Formula  Symmetry  System  Method  Remark  Result  observed
C3Ta2Ti  Immm  (001) slab, d_slab = 9.4 Å  BLYP  -  D(E) averaged from about 0.2 eV below to about 0.2 eV above EF 0.375 states/eV per atom  -
ordered W0.25Mo0.75Se2  P-6m2  -  rev-vdW-DF2  -  computed maximum bandgap in the neighbourhood of the Fermi energy 0.842 eV; computed gap between the highest occupied and lowest unoccupied levels 0.842 eV  -
MoSi2  Fmmm  neutral Si-on-Mo antisite, under +0.75% of biaxial strain in the (110) plane, 27-atom cell, Si-rich  SCAN  doubtful: it includes the strain energy of another functional's geometry  energy of formation 4.14 eV  -
BrCl3Cr4Mg4P4  Imm2  -  GGA-PBEsol  -  D(E) averaged from about 0.4 eV below to about 0.4 eV above EF 0.374 states/eV per atom; spin polarization P close to the Fermi level 98.82 %; largest single-site spin moment (m_max) 3.560 Bohr magnetons; energy of mixing ΔE_mix (reference states: MgCrPBr and MgCrPCl, both in space group Pmm2) 1.891 meV/atom  -
Pb3Se2Sn2Te3  Imm2  -  PET-OMat-S (machine-learned potential)  -  heat of formation -0.41 eV per atom  -
delta-tungsten mononitride  -  S_{N} defect, 1 out of 18  GGA-PBEsol  -  D(E) averaged from about 0.4 eV below to about 0.4 eV above EF 0.506 states/eV per atom  -
Li5O5Ta  C2/m  -  GGA-PBEsol  -  cell length a 9.690 angstrom; lattice parameter b 3.995 angstrom; c 5.787 angstrom  -
4H-silicon carbide  -  -  r²SCAN  -  computed maximum bandgap in the neighbourhood of the Fermi energy 2.602 eV; computed gap between the highest occupied and lowest unoccupied levels 2.602 eV  band gap 3.28 eV (4H, p-type)
CdMgO4Zn2  P3m1  (11-20) slab, d_slab = 6.7 Å  MACE-MPA-0 (machine-learned potential)  -  E_surf 0.85 J/m²  -
cuprous oxide  Pn-3m  (111) slab, d_slab = 9.9 Å  PW91  -  ionization potential (IP) 4.93 eV  ionisation energy 5.78 eV ((111) face, 90 K, 6 eV laser photoemission)
C16 Zr2Ni  I4/mcm  neutral Zr-on-Ni antisite, 24-atom cell  r²SCAN  -  D(E) averaged from about 0.4 eV below to about 0.4 eV above EF 1.116 states/eV per atom  -
Cu3Sn  P63/mmc  (0001) slab, d_slab = 8.5 Å  r²SCAN  -  D(E) averaged from about 0.2 eV below to about 0.2 eV above EF 0.269 states/eV per atom  -